Formula	Symmetry	Case	Method	Remark	Result	observed
Hg3As2Cl2	P-1	neutral Cl vacancy, 35-atom cell	r2SCAN+D3(BJ)	-	average outward displacement of the defect's nearest neighbors -2.160 Å; largest host-atom relaxation distance 2.162 Å	-
Zn2In3 (100)	P4/mbm	14.4 Å film	DFT (r2SCAN)	-	DOS near E_F (about ±0.2 eV) 0.337 states/eV per atom	-
LaRhNiSnAs	P4/nmm	neutral As vacancy, 30-atom cell	DFT (PBEsol)	-	DOS near E_F (about ±0.4 eV) 0.660 states/eV per atom	-
Pd5Au3	Cmmm	-	hybrid DFT (HSE06)	-	E_f -0.11 eV atom⁻¹	-
Nb2MoZn	P4/mmm	-	optB86b-vdW	doubtful: it includes the strain energy of another functional's geometry	E_f -0.07 eV atom⁻¹	-
Rb2KAs (0001)	P6_3/mmc	10.7 Å film	r2SCAN+SOC	-	CBM depth below vacuum 1.55 eV	-
K2Mg2Si2O7	P-31m	neutral missing silicon atom (v_Si), 39-atom cell	DFT (r2SCAN)	-	total spin moment per cell 4 μB; maximum atom-resolved spin moment 0.899 μB	-
BaAg2GeS4 (010)	I222	10.3 Å film	hybrid DFT (HSE06)	-	specific surface energy 0.26 J m-2	-
ZrCoSi (100)	Pnma	6.4 Å film	r2SCAN+rVV10	-	DOS near E_F (about ±0.2 eV) 0.679 states/eV per atom	-
CsKIn2F6	R3	-	DFT (r2SCAN)	doubtful	electron effective mass 0.93 m₀	-
Sc3GaAl2N6	Cm	-	DFT (PBEsol)	-	K_0 162 GPa	-
Cs2GeSeTe	P2_1/m	-	MGGAC	-	calculated min. direct gap 1.739 eV	-
orthorhombic PbCl2 (100)	-	7.7 Å film	hybrid DFT (HSE06)	-	calculated bandgap 4.52 eV	PbCl2 (Pnma): band gap = 4.86 eV (probably a direct gap, at an unstated temperature, from optical spectra, on microcrystals embedded in NaCl)
Ta7Nb9	Pm-3m	neutral missing tantalum atom (v_Ta) (site 3 of 3), 32-atom cell, Nb-rich	hybrid DFT (HSE06)	doubtful: it includes the strain energy of another functional's geometry	E_f 2.39 eV	-
SrAsP2	Cm	-	DFT (PBEsol)	-	R(589 nm) 42.07 %; n(589 nm) 4.172; extinction coefficient at 589 nm 1.435; n(193 nm) 1.594; extinction coefficient at 193 nm 2.451	-
Y2Sc3GaN6	C2/m	-	WC	doubtful: it includes the strain energy of another functional's geometry	E_f -1.86 eV atom⁻¹	-
RuZn3 (100)	I4/mmm	3.7 Å film	DFT-LDA	-	workfunction 3.57 eV	-
RbBe2F5	C2	-	SevenNet-l3i5 (machine-learned potential)	-	modulus of rigidity (Hill average) 13.63 GPa; VRH-averaged elastic modulus E 33.00 GPa; Hill-averaged Poisson ratio 0.210	-
AgCd2AlO4	I-42m	-	hybrid DFT (HSE06)	-	calculated bandgap 1.37 eV	-
La9Co2Sn3	P-3m1	neutral missing lanthanum atom (v_La) (13-fold site), 28-atom cell	r2SCAN+rVV10	-	DOS near E_F (about ±0.4 eV) 0.745 states/eV per atom	-
Li2BaMg2Si2	R-3m	gold substitutional on lithium (Au_Li), 1 in 14	DFT (PBEsol)	-	substitution energy -0.49 eV	-
Sc6RuGa2	P-62m	-	DFT-LDA	-	calculated bandgap 0.00 eV	-
BaMgAuGa2 (100)	Imm2	4.5 Å film	hybrid DFT (HSE06)	doubtful: it includes the strain energy of another functional's geometry	specific surface energy 0.72 J m-2	-
MgIrP	Pnma	-	hybrid DFT (HSE06)	-	calculated bandgap 0.00 eV	-
stannite-type Cu2ZnSnS4	-	-	DFT (r2SCAN)	-	elastic stiffness c44 43.99 GPa; Hill-averaged Poisson ratio 0.319; v_L (polycrystal) 5.104 km/s; shear sound speed (polycrystalline) 2.631 km/s; Θ_D (elastic) 324.2 K	Cu2ZnSnS4 (I-4): Debye temperature = 294 K (polycrystal, calorimetric, relaxation calorimetry)
Zr2Co3Al	P63/mmc	(10-10) surface, 13.1 Å film	EAM (force field)	-	specific surface energy 2.17 J m-2	-
Hf2SiAsTe2	-	neutral missing silicon atom (v_Si) in a sheet, 54-atom cell	TM	doubtful	workfunction 4.45 eV	-
In8Bi4Se3S	C222	-	PET-OMat-S (machine-learned potential)	-	frequency of the highest optical mode at Γ in the computed cell 148.9 cm-1	-
HfZr2Se2Te4	P1	arsenic substitutional on tellurium (As_Te) (site 1 of 4), 1 in 16	HSE06+D3(BJ)	-	DOS near E_F (about ±0.4 eV) 0.125 states/eV per atom	-
TiNb2As	I-4	-	SevenNet-l3i5 (machine-learned potential)	without LO-TO splitting	ω_max(Γ) 261 cm-1	-
L12 MnPd3 (111)	-	8.9 Å film	hybrid DFT (HSE06)	doubtful	DOS near E_F (about ±0.2 eV) 0.477 states/eV per atom; DOS spin polarization near E_F -41.08 %	-
2H-VSe2	-	2D form, 1 layer	HSE06+D3(BJ)	-	ionisation energy 6.26 eV	-